Computed values

r2SCAN+D3(BJ) run on famatinite Cu₃SbS₄ (I4̄2m), S-site Ge, 1 in every 16 substituted finished: substitution energy E_sub = 1.77 eV
DFT-LDA run on triclinic Te₂O₃F₂ (P1̄), freestanding sheet, layer number N = 1 finished: E_vac − E_VBM = 7.57 eV
r2SCAN+D3(BJ)-ATM run on rhombohedral Al₂InBP₄ (R3m), neutral P antisite on the Al site (site 1 of 2), vs. pure elements, 32 atoms/cell finished: formation energy = 3.20 eV
r2SCAN meta-GGA run on hexagonal RhIr₃(0001) slab (P6₃/mmc), 4.4 Å thick finished: mean nearest-neighbour distance = 2.636 Å, slab thickness between the outermost nuclei = 2.232 Å, minimum atomic pair distance r_min = 2.624 Å
r2SCAN meta-GGA run on cubic Al₇Au (Fm3̄m), neutral Au vacancy defect, supercell size: 64 atoms finished: average nearest-neighbor outward relaxation at the defect site = -0.038 Å, maximum change in position of a host atom = 0.038 Å
RS-DDH run on cubic RhF₃ (Fd3̄m), F-site Br, 1 in every 24 substituted finished: calculated widest gap in the density of states around E_F = 3.921 eV, calculated ε(lowest unoccupied) − ε(highest occupied) = 3.921 eV
r2SCAN meta-GGA run on tetragonal InZn₄Ni₅ (P4/mmm), neutral In antisite on the Ni site (site 3 of 3), supercell size: 40 atoms finished: DOS within ~0.4 eV of E_F = 0.437 states/eV per atom
r2SCAN+D3(BJ) run on Nb2Sn2S7Se (P3m1), neutral Nb vacancy (next to 3 S and 3 Se), 36-atom cell finished: DOS within ~0.4 eV of E_F = 0.257 states/eV per atom
DFT (PBEsol) run on triclinic ScK₃H₅F (P1) finished: E_f = -0.79 eV atom⁻¹
MS-PBEl run on hexagonal Au₃V(0001) slab (P6₃/mmc), 6.9 Å thick (remark: not the ground state) finished: total magnetic moment per atom = 0.81 Bohr magnetons per atom
SevenNet-l3i5 (machine-learned potential) run on hexagonal Zn₂IrSr (P6₃/mmc) finished: V/N = 21.7 Å³/atom
PBEsol+SOC run on orthorhombic Pd₂Co(0 0 1) slab (Immm), 12.1 Å thick finished: total magnetic moment per atom = 0.91 Bohr magnetons per atom
MACE-MPA-0 (machine-learned potential) run on URuB4 (Cmmm), neutral B vacancy (site 3 of 3), 24-atom cell, from the pure elements finished: formation energy = 1.26 eV
LDA+U+SOC run on rhombohedral CoAuO₂(112̄0) slab (R3̄m), 4.3 Å thick (remark: doubtful: it includes the strain energy of another functional's geometry) finished: surface energy per unit area = 1.76 J/m²
HSE06 hybrid DFT run on rhombohedral In₄ScY₂La(101̄0) slab (R3̄m), 7.6 Å thick finished: calculated E_gap = 0.00 eV
HSE06 hybrid DFT run on LaCuO3 (R-3c), F substituting for O, 1 in 24 (remark: doubtful: the cells may differ in a second way, such as a distortion that only some of them made, so their differences needn't come from the stated change) finished: DOS within ~0.4 eV of E_F = 0.079 states/eV per atom
PBEsol+DMFT run on Li2MnZrSe4 (P2/m), neutral Zr vacancy, 32-atom cell (remark: not the ground state) finished: maximum dynamically screened moment of a d shell in the paramagnetic state = 4.038 μB, largest equal-time local magnetic moment of any d shell = 4.148 μB
DFT-LDA run on Ba2IrO4 (I4/mmm), Sc substituting for Ir, 1 in 5 finished: DOS within ~0.4 eV of E_F = 0.404 states/eV per atom
BLYP run on tetragonal Al₅PtCo₄ (P4/mmm), neutral Co vacancy defect (site 2 of 2), vs. pure elements, 40 atoms/cell (remark: doubtful: it includes the strain energy of another functional's geometry) finished: formation energy = 0.75 eV
HSE06 hybrid DFT run on rhombohedral Al₂Nb₂Ti₃C₃ (R3̄m), neutral Al vacancy defect, supercell size: 40 atoms finished: DOS within ~0.4 eV of E_F = 0.308 states/eV per atom
M06-SX run on chalcopyrite AlAgS₂ finished: calculated widest gap in the density of states around E_F = 3.360 eV, calculated ε(lowest unoccupied) − ε(highest occupied) = 3.360 eV [lab value: band gap = 3.19 eV (single crystal, 300 K, thermoreflectance)]
DFT-LDA run on trigonal Zr₃S₅Te (P31m) (remark: doubtful: it includes the strain energy of another functional's geometry) finished: E_f = -1.54 eV atom⁻¹
HISS run on rhombohedral Si₆C (R3m), neutral Si antisite on the C site (site 1 of 2), supercell size: 42 atoms finished: DOS within ~0.4 eV of E_F = 0.008 states/eV per atom
LDA+SOC run on tetragonal PdCo₃(1 0 0) slab (I4/mmm), 3.6 Å thick finished: calculated E_gap = 0.00 eV
HSE06 hybrid DFT run on monoclinic Rb₂HOCl (P2₁/m) finished: unit-cell parameter a = 6.759 Å, b-axis lattice constant = 4.459 Å, c-axis length = 8.677 Å, calculated density = 2.972 g/cm3, mean nearest-neighbour distance = 2.132 Å, ∠(a, c) of the conventional cell = 107.4 degrees
HSE06 hybrid DFT run on orthorhombic ZrPbO₃ (Imma), Zr-site Nb, 1 in every 6 substituted finished: substitution energy E_sub = 3.17 eV
DFT (PBEsol) run on orthorhombic IrZr₃N (Cmcm), neutral Ir vacancy defect, vs. pure elements, 30 atoms/cell finished: formation energy = 2.88 eV
HSE06 hybrid DFT run on trigonal AlRe₈Ti₂Zr (P3m1) finished: DOS within ~0.4 eV of E_F = 0.561 states/eV per atom
r2SCAN meta-GGA run on monoclinic CrSrF₅ (C2/c) finished: unit-cell parameter a = 9.299 Å, b-axis lattice constant = 6.715 Å, c-axis length = 7.713 Å
r2SCAN+SOC run on monoclinic BiNbZr₃ (C2/m) finished: DOS within ~0.2 eV of E_F = 0.798 states/eV per atom
r2SCAN meta-GGA run on trigonal HgCd₂SeTe₂ (P3m1), neutral Hg antisite on the Cd site (next to 4 Te), supercell size: 36 atoms finished: calculated ε(lowest unoccupied) − ε(highest occupied) = 0.075 eV
HISS run on In2GeSTe2 (I4mm) finished: calculated E_gap = 0.00 eV